When ordered Ge0.5Si2.5N4 (Pm) (biaxially strained by +0.8% in the (001) plane) is calculated with PBEsol, the atomic volume is 10.9 Å^3/atom. We ran PBE on an atomically thin sheet of TaS2 (remark: without LO-TO splitting) and found that its highest-frequency Γ mode without LO–TO splitting is 365 cm-1. When an atomically thin sheet of Zr3SSe2Te3 is calculated with rev-vdW-DF2, the formation energy per atom is -1.16 eV per atom. We ran PBEsol on SrZrCO (P3m1) (remark: without LO-TO splitting) and found that its highest-frequency Γ mode without LO–TO splitting is 566 cm-1. When CaPd2P2 (I4/mmm) is calculated with r2SCAN, the lowest Γ-point phonon frequency excluding acoustic modes (imaginary reported as negative) is 68.17 cm-1. We ran r2SCAN on NaRu3Si2 (P6/mmm) and found that its calculated band gap is 0.00 eV. We ran PBEsol on HFeO2 (Cm) and found that its atomic volume is 9.0 Å^3/atom. In experiments on HFeO2 (Cmc21), the volume is 9.31 Å³/atom (diffraction). We ran SevenNet-0 (machine-learned potential) on CoPdGe (P4/nmm) and found that its K0 is 163 GPa. We ran PBEsol on TiSn2SiO8 (P3m1) (P = 2 GPa) and found that its hole effective mass (harmonic mean over directions) is 3.080 m_e. We ran PET-OMat-S (machine-learned potential) on VW3Ge2Si6 (Cm) (biaxially strained by +1% in the (100) plane) and found that its E_strain is 3.548 meV/atom and its average in-plane stress (tensile positive) is 4.008 GPa. We ran PBEsol on HfTi2NbN4 (P4mm) (biaxially strained by +1.5% in the (100) plane) and found that its calculated band gap is 0.00 eV. We ran PET-MAD-S 1.6 (machine-learned potential) on NaBiS2 (R-3m) (uniaxial strain ∥ [11-20]: +2%) and found that its atomic volume is 24.2 Å^3/atom. When ordered Sn0.2Si0.8C (R3m) (biaxially strained by +2% in the (10-10) plane) is calculated with LDA, the calculated band gap is 0.15 eV. We ran LDA on HfVS4 (P-6m2) (FM) (remark: doubtful: it includes the strain energy of another functional's geometry) and found that its formation energy per atom is -1.20 eV per atom. We ran PBE on Mg7V (I4/mmm) (biaxially strained by -1.2% in the (110) plane) and found that its magnetization M is 0.00 Bohr magnetons per atom. We ran PBEsol on TiSiO4 (I4_1md) (biaxially strained by +1.5% in the (100) plane, cell otherwise fixed) and found that its calculated band gap is 1.44 eV. We ran TPSS on HgZnTe2 (P3m1) (on the lattice of CdZnTe2) (remark: doubtful: the gap is so narrow that the bands may be crossed or inverted) and found that its calculated minimum direct band gap is 0.099 eV. We ran LDA (VWN) on Hf3TiS8 (P-3m1) and found that its hole effective mass (harmonic mean over directions) is 0.733 m_e. When TaTiN2 (P-6m2) is calculated with PBE, the formation energy per atom is -1.29 eV per atom. When ordered HgSe0.5Te0.5 (P-4m2) (under +1.8% shear between [110] and [001]) is calculated with PBE, the mean nearest-neighbour distance is 2.770 Å, the shortest bond length from Te to its first coordination sphere is 2.849 Å and the longest Te–neighbour distance in the first coordination sphere is 2.862 Å. When Be3ZnO4 (I-42m) is calculated with GW (G₀W₀@PBE), the calculated minimum direct band gap is 6.834 eV. We ran HSE06 on an atomically thin sheet of ordered Sn0.75Ge0.25S2 (uniaxial strain εxx = +2%, x ∥ shortest lattice vector) (remark: doubtful: the step to a band edge, which was taken from another method's bands, may not hold here) and found that its valence band maximum below the vacuum level is 7.29 eV. When Sn2ZrS6 (P-3m1) is calculated with HSE06@PBE, the calculated minimum direct band gap is 2.574 eV. We ran PBEsol on NaCu3O2 (R-3m) (P = 5 GPa) and found that its calculated band gap is 1.36 eV.